DFT results

- Co3InN (space group Pm-3m), on the lattice of Co3CdN: DFT (PBEsol) total magnetic moment per atom 0.52 Bohr magnetons per atom
- LaCoPtSi2 (space group I-4m2): PET-OMat-S (machine-learned potential) compression modulus 117 GPa
- AgCoCu2 (space group P2/m): DFT (PBE) volumetric mass density 9.182 g/cm^3, mean NN distance 2.620 Å, lattice constant a 4.621 Å, unit-cell parameter b 2.620 Å, unit cell dimension c 4.670 Å, angle between the a and c axes of the conventional cell 110.0 °
- Be3MgO4 (space group Pm): DFT (PBEsol) formation energy per atom -2.70 eV per atom
- CoFe3Ni2P3 (space group Amm2): DFT (PBE) N(EF) 0.805 states/eV per atom, degree of spin polarisation around EF -75.05 %, largest atomic spin magnetic moment 1.683 Bohr magnetons
- MoNbS4, 2D sheet, +3% uniaxial strain in its plane, at right angles to a shortest lattice vector: DFT (PBEsol) transverse in-plane strain ε_trans -0.706 %
- BeCsF4Na (space group P6_3): SevenNet-0 (machine-learned potential) frequency of the lowest Γ-point optical mode (negative values denote imaginary frequencies) 43.84 cm-1
- ordered Hf0.5Zr0.5Se2 (space group I4_1/a): DFT (PBE) directionally averaged hole effective mass (harmonic mean) 0.342 m_0
- Co3GeNiSi3 (space group Pm): DFT (PBEsol) lattice constant a 5.208 Å, unit-cell parameter b 3.096 Å, unit cell dimension c 5.865 Å, volumetric mass density 6.890 g/cm^3, mean NN distance 2.268 Å, angle between the a and c axes of the conventional cell 90.10 °
- KAg2AsO4 (space group I-42m): HSE06@PBE computed VBM–CBM gap 1.73 eV
- R8 silicon, -0.5% uniaxial strain along [0001]: PET-OMAD-S (machine-learned potential) (remark: without LO-TO splitting) highest-frequency Γ mode without LO–TO splitting 484 cm-1; vs experiment: unstrained Si (Fd-3m): highest zone-centre phonon = 520 cm⁻¹ (Raman scattering)
- silver (space group Fm-3m), +1.2% uniaxial strain along [110]: DFT (PBE) volumetric mass density 10.01 g/cm^3, mean NN distance 2.929 Å, minimum first-shell coordination distance d_min of Ag 2.929 Å, maximum distance from Ag to its first-shell neighbors 2.968 Å, average transverse strain -0.425 %; vs experiment: unstrained Ag (cubic close-packed, Fm-3m): density = 10.5 g/cm³
- Fe3Co2Ni (space group Cmmm): PET-OMat-S (machine-learned potential) cell volume per atom 11.4 Å3/atom
- Cl6CuPb2Rb (space group P4/mmm): DFT-LDA cell volume per atom 31.0 Å3/atom
- Mn3O8V (space group R-3m), +1.5% uniaxial strain along [11-20]: DFT-LDA total magnetic moment per atom 0.80 Bohr magnetons per atom
- GaGdPt (space group Pnma): PBE+U cell volume per atom 20.3 Å3/atom
- antimony(III) telluride (space group C2/m): r²SCAN+D3(BJ) cell volume per atom 33.2 Å3/atom; vs experiment: Sb2Te3 (R-3m): volume = 31.97 Å³/atom (302 K, diffraction)
- ZrSi5C3Ge3 (space group P3m1): DFT (PBE) cell volume per atom 16.6 Å3/atom
- zinc-blende aluminum nitride: DFT-LDA cell volume per atom 10.3 Å3/atom; vs experiment: AlN (P63mc): volume = 10.43 Å³/atom (diffraction)
- Mo2N4NbTi (space group Pmmm): rev-vdW-DF2 (remark: doubtful: it includes the strain energy of another functional's geometry) formation energy per atom -0.91 eV per atom
- N2SrZr (space group R-3m), -1.6% biaxial strain in the (0001) plane: PET-MAD-S 1.6 (machine-learned potential) cell volume per atom 14.2 Å3/atom
- GaSSeTl, 2D sheet: DFT-LDA (remark: doubtful) EA 4.74 eV
- body-centered tetragonal zinc oxide, +1% biaxial strain in the (001) plane: DFT (PBEsol) frequency of the lowest Γ-point optical mode (negative values denote imaginary frequencies) 49.43 cm-1
- cubic perovskite lead hafnate, at 6 GPa: DFT (PBEsol) computed minimum vertical band gap 2.355 eV; vs experiment: PbHfO3 (perovskite, Pbam) at ambient pressure: band gap = 3.4 eV (optical measurement)